Task: estimate the r2SCAN meta-GGA result for a neutral In_Zn center in Hf4ZnInN2 in P-6m2 (32-atom simulation cell, with respect to the elemental phases).
Answer: formation energy -0.28 eV

Task: estimate the DFT (PBEsol) result for a neutral B interstitial in Zr3N2 in R-3c (30-atom cell, N-rich).
Answer: formation energy -0.52 eV

Task: estimate the r2SCAN meta-GGA result for a TaPt(110) slab in P4/mmm (9.9 Å thick film).
Answer: surface energy per unit area 2.73 J/m^2

Task: estimate the HSE06 hybrid DFT result for WAlO4 in C2/m.
Answer: unit-cell parameter a 9.097 Å, length of lattice vector b 5.707 Å and c lattice constant 4.553 Å
When it is measured, a = 9.069, b = 5.705, c = 4.541 Å (X-ray diffraction, on the paper's own axes).

Q: What does BEEF-vdW give for a PdAu3Al(001) slab in C2/m (18.4 Å thick film)?
A: The E_vac − EF is 4.80 eV.

Task: estimate the r²SCAN+SOC result for the (311) surface of purple plague (AuAl2) in Fm-3m (9.1 Å film).
Answer: surface energy per unit area 1.69 J/m^2

Q: What does r²SCAN+D3(BJ)-ATM give for a 2D sheet of yttrium bromide (YBr3) in R-3 (4 monolayers)?
A: The average electron effective mass is 1.26 m_0.

Task: estimate the r2SCAN meta-GGA result for a CaZr4Zn5(101) slab in P4/mmm (6.6 Å thick film).
Answer: theoretical electronic band gap 0.00 eV

Task: estimate the HSE06 hybrid DFT result for copper germanium telluride (Cu2GeTe3) in Cm.
Answer: near-Fermi-level density of states (DOS, window half-width ≈ 0.4 eV) 0.097 states/eV per atom

Task: estimate the HISS result for a NaGaSi(11-20) slab in P6_3/mmc (6.1 Å thick film) (remark: doubtful: it includes the strain energy of another functional's geometry).
Answer: surface energy per unit area 1.03 J/m^2

Q: What does r2SCAN meta-GGA give for a neutral Pt_i center in Y4PtGa3 in P1 (32-atom simulation cell, with respect to the elemental phases)?
A: The formation energy is 0.00 eV.

Q: What does vdW-DF2 give for Sc2Pd4Zn3 in C2/m (remark: doubtful: it includes the strain energy of another functional's geometry)?
A: The enthalpy of formation is -0.66 eV atom⁻¹.

Task: estimate the WC result for a Co4PdNi(11-20) slab in P-6m2 (7.6 Å thick film) (remark: doubtful: it includes the strain energy of another functional's geometry).
Answer: surface energy per unit area 2.78 J/m^2

Task: estimate the r²SCAN-L result for a Ge_Al center in ordered Fe3Ga0.5Al0.5 in P4/mmm (1/4 substitution) (remark: doubtful: it includes the strain energy of another functional's geometry).
Answer: substitution energy E_sub 0.50 eV

Task: estimate the TM result for a neutral v_Te center in CsLaTe2 in R-3m (28-atom simulation cell, with respect to the elemental phases) (remark: doubtful: it includes the strain energy of another functional's geometry).
Answer: formation energy 4.04 eV

Q: What does vdW-DF2 give for In18Ga6SbSe23 in P31m (remark: doubtful)?
A: The maximum spin magnetic moment on a single atom is 0.018 μ_B.